Calculations on CdAl2Se2Te2 [C2, #5] with DFT (PBEsol) yield an average volume per atom of 29 Å^3/atom.
In the lab, unstrained Bi2Pd (I4/mmm) shows a volume of 24.46 Å³/atom (diffraction). With r2SCAN+rVV10, we obtain for β-Bi2Pd (-3.6% axial strain in the [110] direction) an average volume per atom of 24 Å^3/atom.
With DFT (PBEsol), we obtain for Nb3MoCrN5 [P3m1, #156] an average volume per atom of 10 Å^3/atom.
Calculations on ordered NiGe0.5Si0.5 [Pmn21, #31] (under biaxial strain of +2% in the (001) plane) with DFT (PBEsol) yield an average volume per atom of 13 Å^3/atom.
With WC, we obtain for TaO2H [P42/mmc] (at 4.5 GPa) an average volume per atom of 14 Å^3/atom.
With DFT (PBEsol), we obtain for RuNiGaAl [P4mm, #99] (under biaxial strain of -3% in the (001) plane) an average volume per atom of 12 Å^3/atom.
With DFT (PBE), we obtain for SiPb [Fm-3m] an average volume per atom of 25 Å^3/atom.
With DFT (PBE), we obtain for OsGe [P213, #198] an average volume per atom of 15 Å^3/atom.
Calculations on ordered CsBa1.5Sr1.5 [R3m, #160] with DFT (PBE) yield an average volume per atom of 67 Å^3/atom.
Experiment gives FeNi3 (Pm-3m) a volume of 11.14 Å³/atom (diffraction). Calculations on L12 FeNi3 [Pm-3m] with DFT (PBE) yield an average volume per atom of 11 Å^3/atom.
With DFT (PBE), we obtain for ordered MgSe0.25Te0.75 [Cm, #8] (under biaxial strain of +3% in the (001) plane) an average volume per atom of 33 Å^3/atom.
With DFT (PBEsol), we obtain for ordered Sn0.625Si0.375 [P-43m, #215] an average volume per atom of 29 Å^3/atom.